DFT results

Within PET-OMAD-S+D3(BJ) (machine-learned potential), ZrRuN2 (space group No. 166) ((0001) biaxial strain, ε = -2%) is found to have a volume of 9.9 Å³ per atom.
Within PBE+U, GdZnTl (space group No. 194) ((0001) biaxial strain, ε = +1.6%) is found to have a largest spin moment on one atom of 7.279 μB.
Within PBE, Hf2Zr3N5 (space group No. 166) (-0.5% [010] uniaxial strain) is found to have a volume of 12.0 Å³ per atom.
ZrPtSi (space group No. 216) (same cell size and shape as TiPtSi) was studied in GW (G0W0@PBE), where its theoretical band gap equals 1.99 eV.
Ba4PbSn5O15 (space group P4/mmm) was studied in WC (remark: doubtful: the gap is so narrow that the bands may be inverted), where its mean electron mass equals 0.13 electron masses.
Within LDA, ilmenite-type CdTiO3 ((0001) biaxial strain, ε = -1%) is found to have a volume of 11.3 Å³ per atom. When unstrained CdTiO3 (R-3) is measured, the volume is 11.85 Å³/atom (diffraction).
Within PBE, RbLi6BiO6 (space group No. 166) (same cell size and shape as KLi6BiO6) is found to have a mean distance to the nearest neighbour of 2.063 Å and a mean distance from the Rb site to its 24 nearest neighbours of 3.083 Å.
TaReS2Te2 (space group No. 156) ((0001) biaxial strain, ε = +1.5%) was studied in PBE+D3(BJ), where its density of states within about 0.2 eV of the Fermi level equals 0.825 states/eV per atom, its energy relative to the unstrained cell equals 3.779 meV/atom and its mean in-plane stress, positive in tension equals 1.931 GPa.
In4Se3S (space group P3m1) was studied in PBE+D3(BJ), where its mean electron mass equals 0.09 electron masses.
Within r²SCAN+D3(BJ), InB6As7 (space group No. 42) (remark: doubtful: it includes the strain energy of another functional's geometry) is found to have an energy of formation of 0.40 eV per atom.
In8TeSSe6 (space group No. 8) ((100) biaxial strain, ε = +0.8%) was studied in r²SCAN+D3(BJ), where its volume equals 30.3 Å³ per atom.
SiO2 (space group Imma) was studied in MACE-MPA-0+D3(BJ) (machine-learned potential), where its energy of formation equals -2.96 eV per atom. When SiO2 (alpha quartz, P3121) is measured, the formation enthalpy is -910.7 kJ/mol (single crystal, 298.15 K).